DFT results

Within GFN1-xTB (tight binding), V_{Se}^{0} (3-fold site) in Nb2Se3 in P-1, No. 2 (30-site supercell) is found to have an electronic DOS in a window of about ±0.4 eV centered on the Fermi energy of 1.365 states/eV per atom.
Mo_{W}^{0} in WMoSTe3 in P3m1, No. 156 (24-atom cell, chemical potentials of the pure elements) was studied in rev-vdW-DF2, where its formation enthalpy equals -0.5 eV.
alpha-bismuth ferrite was studied in HSE06, where its computed largest spacing between adjacent energy levels near the Fermi level equals 3.380 eV, its computed energy of the lowest unoccupied state relative to the highest occupied state equals 3.380 eV and its highest spin moment of any atom equals 4.128 μ_B. Measurements on it find an ordered moment of 3.7 μB (perovskite, for Fe, neutron diffraction).
Within WC, MnCo2 in P-3m1 is found to have an electronic DOS in a window of about ±0.2 eV centered on the Fermi energy of 1.483 states/eV per atom and a Fermi-surface average of vF of 2.957 10⁵ m/s.
Within PBE, the (10-10) facet of In3Al3SbP2As3 in P31m, No. 157 (12.4 Å thick) is found to have a conduction band minimum below the vacuum level of 3.8 eV.
Within PBEsol, the (110) facet of L10 iron platinum in P4/mmm, No. 123 (11.4 Å thick) is found to have a surface formation energy of 2.6 J m-2.
Se_{Cl} in cesium hafnium chloride in Fm-3m, No. 225 (substitution level 1/24) was studied in HSE06 (remark: doubtful: the cells may be in different spin or electronic states, so their differences needn't come from the stated change), where its computed largest spacing between adjacent energy levels near the Fermi level equals 2.478 eV and its computed energy of the lowest unoccupied state relative to the highest occupied state equals 1.475 eV. In the lab, undoped Cs2HfCl6 (Fm-3m) shows an optical gap of 5.6 eV (powder, photoluminescence excitation maximum of the intrinsic 375 nm emission).
Within LDA, the (110) facet of gallium phosphide (9.7 Å thick) is found to have an IP of 5.5 eV. Experiment gives it an ionisation energy of 6.01 eV ((110) face).